Computed values

HSE06 hybrid DFT run on CaPtGe in Imm2, #44, under an applied pressure of 3 GPa finished: electronic density of states near the Fermi level (within about 0.2 eV) = 0.298 states/eV per atom
DFT-LDA run on ZrTe4 in P4/mcc, #124, lattice fixed to that of TiTe4 finished: electronic density of states near the Fermi level (within about 0.2 eV) = 0.280 states/eV per atom
DFT-LDA run on MgZn4S4Se in R3m finished: volume per atom = 20 Å^3/atom
HISS run on ordered Cd0.4Hg0.6Te in R3m, #160, -1% (0001) biaxial strain finished: volume per atom = 34 Å^3/atom
PET-MAD-S 1.6 (machine-learned potential) run on BaMg2InGa in I4mm, #107 finished: E_f = -0.4 eV per atom
DFT (PBEsol) run on TiCrNiAl in F-43m, +2.4% uniaxial strain along [001], other dimensions held finished: frequency of the lowest Γ-point optical mode (negative values denote imaginary frequencies) = 202.6 cm⁻¹
MACE-MPA-0 (machine-learned potential) run on WCo2Ni in P4/mmm, #123 (remark: without LO-TO splitting) finished: ω_max(Γ) = 254 cm⁻¹
r2SCAN meta-GGA run on MgMoN2 in P6_3mc, #186 finished: frequency of the lowest Γ-point optical mode (negative values denote imaginary frequencies) = -78.55 cm⁻¹
MACE-MPA-0 (machine-learned potential) run on Sr2Mg2SiGe in Pmc2_1, #26 finished: E_f = -0.5 eV per atom
PBEsol0 run on wurtzite CdTe in P6_3mc, #186, +1.5% biaxial strain in (11-20), no Poisson relaxation finished: calculated Eg = 1.7 eV [lab value: CdTe (P63mc): band gap 1.47 eV (film, UV-Vis absorption)]
DFT (PBEsol) run on LaRhH6 in R-3m, #166 finished: bulk elastic modulus = 72 GPa
PBE0 run on CaMgSe2 in R-3m, #166 finished: calculated Eg = 4.0 eV
PET-OMat-S (machine-learned potential) run on TaNbMn in Imma, #74 finished: bulk elastic modulus = 202 GPa
DFT-LDA run on Mg3CdS4 in P-4m2 (remark: without LO-TO splitting) finished: ω_max(Γ) = 400 cm⁻¹
vdW-DF-cx run on MgZn6Se5Te2 in R3m finished: volume per atom = 26 Å^3/atom
PET-OMat-S (machine-learned potential) run on Co3Ga2B2 in Cmmm, #65 (remark: without LO-TO splitting) finished: ω_max(Γ) = 856 cm⁻¹
HSE06 hybrid DFT run on In4AlAs5 in R3m finished: E_f = -0.4 eV per atom
MACE-MPA-0 (machine-learned potential) run on ordered Pt4Sn0.5Ge0.5 in C2/m, #12 finished: E_f = -0.2 eV per atom
PET-MAD-S 1.6 (machine-learned potential) run on CV2 in P-3m1, #164, -1.2% [11-20] uniaxial strain (remark: without LO-TO splitting) finished: ω_max(Γ) = 708 cm⁻¹
DFT (PBEsol) run on Rb3TeH in Pm-3m finished: frequency of the lowest Γ-point optical mode (negative values denote imaginary frequencies) = 40.61 cm⁻¹, average electronic part of the relative permittivity = 4.052, n∞ (orientational average) = 2.013, optical anisotropy Δn (ne − no) = 0.000
HSE06 hybrid DFT run on ScHfIr2 in Cmmm, #65 finished: calculated Eg = 0.0 eV
HISS run on RuIn3 in P4_2/mnm, #136, shear strain of +3.6% between the [001] and [110] directions finished: calculated Eg^dir = 1.136 eV, elastic strain energy = 6.845 meV/atom, tangential stress = 2.770 GPa
DFT (PBEsol) run on orthorhombic perovskite BaTiO3 finished: calculated Eg = 2.2 eV [lab value: BaTiO3 (tetragonal, P4mm): band gap 3.3 eV]
vdW-DF-cx run on TlNaCdSnS4 in I-4, #82 (remark: doubtful: it relaxed to a cell whose proportions differ from the given one's by over 8%) finished: volume per atom = 26 Å^3/atom